Simulation summary

Task: estimate the DFT (r2SCAN) result for cuprostibite (dicopper antimonide) (-0.5% uniaxial deformation along [110]).
Answer: DOS within ~0.2 eV of EF 0.272 states/eV per atom, E_strain 0.096 meV per atom and applied uniaxial stress (σ > 0 for tension) -0.412 GPa

Task: estimate the WC result for tritungsten carbide (Pnma).
Answer: DOS within ~0.4 eV of EF 0.447 states/eV per atom

Q: What does SevenNet-l3i5 (machine-learned potential) give for TiGe3O8 (Immm)?
A: The atomic volume is 10.0 Å³ per atom.

Task: estimate the rSCAN result for hafnium dioxide (P42/nmc) (-1% isotropic strain within the (001) plane).
Answer: atomic volume 10.7 Å³ per atom
In experiments on unstrained HfO2 (P21/c), the volume is 11.53 Å³/atom (diffraction).

Task: estimate the PBE+D3(BJ) result for ordered Mo0.5W0.5PCl (P-6m2).
Answer: mass per unit volume 6.711 g/cm^3, nearest-neighbor distance averaged over all atoms 2.494 Å, a 3.031 Å, c-axis lattice parameter 12.84 Å and average distance from the Cl site to its 3 nearest neighbors 2.504 Å

Q: What does DFT-PBEsol give for ZrGe2SiO8 (Cmmm) (+0.8% isotropic strain within the (001) plane)?
A: The a is 6.267 Å, the lattice constant b is 6.473 Å, the c-axis lattice parameter is 5.885 Å, the mass per unit volume is 5.460 g/cm^3, the nearest-neighbor distance averaged over all atoms is 1.871 Å and the shortest Ge nearest-neighbour distance is 1.916 Å.

Q: What does DFT-PBEsol give for In2Ga5AlP8 (P3m1)?
A: The atomic volume is 21.4 Å³ per atom.

Q: What does r2SCAN+rVV10 give for an isolated sheet of NbTeSe?
A: The DOS within ~0.2 eV of EF is 0.930 states/eV per atom.

Q: What does DFT-PBEsol give for GeC5 (P3m1) (+1.2% isotropic strain within the (0001) plane)?
A: The calculated VBM–CBM gap is 1.06 eV.

Task: estimate the DFT-PBEsol result for ordered KTa0.5Nb0.5O3 (P4/mmm) (under biaxial strain of +2% in the (001) plane, other dimensions fixed).
Answer: nearest-neighbor distance averaged over all atoms 2.179 Å, shortest Nb nearest-neighbour distance 1.992 Å and first-shell Nb bond distance (max.) 2.034 Å

Q: What does DFT (r2SCAN) give for In2AlAsSb2 (Imm2) (under 1.5 GPa pressure)?
A: The a is 4.374 Å, the lattice constant b is 13.22 Å, the c-axis lattice parameter is 6.196 Å, the mass per unit volume is 5.329 g/cm^3, the nearest-neighbor distance averaged over all atoms is 2.598 Å and the shortest Al nearest-neighbour distance is 2.519 Å.

Q: What does DFT-PBEsol give for SnCSi2O8 (P3m1)?
A: The a is 5.279 Å, the c-axis lattice parameter is 8.689 Å, the mass per unit volume is 2.493 g/cm^3, the nearest-neighbor distance averaged over all atoms is 1.533 Å, the shortest O nearest-neighbour distance is 1.368 Å and the first-shell O bond distance (max.) is 1.614 Å.

Q: What does DFT (r2SCAN) give for Ta2W2Ge3Si5 (Pm) (+3.6% uniaxial strain along [001], other dimensions held)?
A: The nearest-neighbor distance averaged over all atoms is 2.671 Å, the shortest Ge nearest-neighbour distance is 2.683 Å and the first-shell Ge bond distance (max.) is 2.856 Å.

Q: What does DFT-PBEsol give for cobalt hafnium silicide (Co2HfSi2) (I4/mmm)?
A: The atomic volume is 13.0 Å³ per atom.

Task: estimate the DFT (LDA) result for ordered In0.25Ga0.75Te (P3m1).
Answer: DOS within ~0.2 eV of EF 0.021 states/eV per atom

Task: estimate the DFT-PBEsol result for Hf3Ni2Si3 (Cmcm) (+3.6% biaxial strain in the (100) plane).
Answer: DOS within ~0.4 eV of EF 0.508 states/eV per atom, E_strain 33.20 meV per atom and mean in-plane stress σ∥ (positive = tensile) 9.501 GPa